Simulation summary

Ag5InSb (P4/mmm); PBEsol; formation energy: 0.04 eV/atom
HgMoO$_{4}$ (C2/c), +0.8% uniaxial strain along [100]; r²SCAN0; computed smallest direct gap: 4.767 eV
Ge3S4Se2 (P3m1); LAK (remark: doubtful: it includes the strain energy of another functional's geometry); formation energy: -0.15 eV/atom
Ti2CuB2 (Cmmm); RPA@r²SCAN; formation energy: -0.65 eV/atom
Ta2W2Ru (I4/mmm); vdW-DF2 (remark: without LO-TO splitting); highest zone-center phonon: 186 cm-1
ScCuSi (Cmcm); r2SCAN; volume: 15.9 Å³/atom
Ge$_{5}$SnS$_{5}$Te (P3m1), -1.2% biaxial strain in the (0001) plane; r²SCAN+rVV10 (remark: doubtful: it relaxed to a cell whose proportions differ from the given one's by over 8%); volume: 24.2 Å³/atom
Sr$_{4}$S$_{3}$Se (Pm-3m); SCAN+rVV10; hole mass (harmonic mean over directions): 0.518 m_e
Ba$_{2}$AuCu (R3m); HSEsol; elastic Debye temperature: 118.3 K
LaAuGa$_{6}$ (P4/mmm), at 5 GPa; PBEsol; density of states within about 0.2 eV of the Fermi level: 0.256 states/eV per atom
Sr$_{2}$La$_{4}$Pd$_{3}$Pt$_{3}$ (I4/mmm); PET-MAD-S 1.6 (machine-learned potential); volume: 24.5 Å³/atom
Pb$_{4}$SSe$_{2}$Te (R3m); HISS; computed smallest direct gap: 1.049 eV
Ag$_{3}$AuSe$_{2}$ (R-3c); PBEsol+D3(BJ); volume: 20.3 Å³/atom [measured: Ag3AuSe2 (I4132): volume 20.62 Å³/atom (diffraction)]
c-BN, +3.6% uniaxial strain along [111], other dimensions held; DD-RSH-CAM; computed band gap: 6.56 eV [measured: unstrained BN (cubic (zincblende), F-43m): band gap 6.0 eV (indirect)]
Pd$_{3}$In (Pmm2); PBEsol; volume: 15.8 Å³/atom
CeSH (P6$_{3}$/mmc); MGGAC; density of states within about 0.2 eV of the Fermi level: 1.622 states/eV per atom; spin polarisation near the Fermi level: 99.58 %; largest spin moment on one atom: 0.978 μB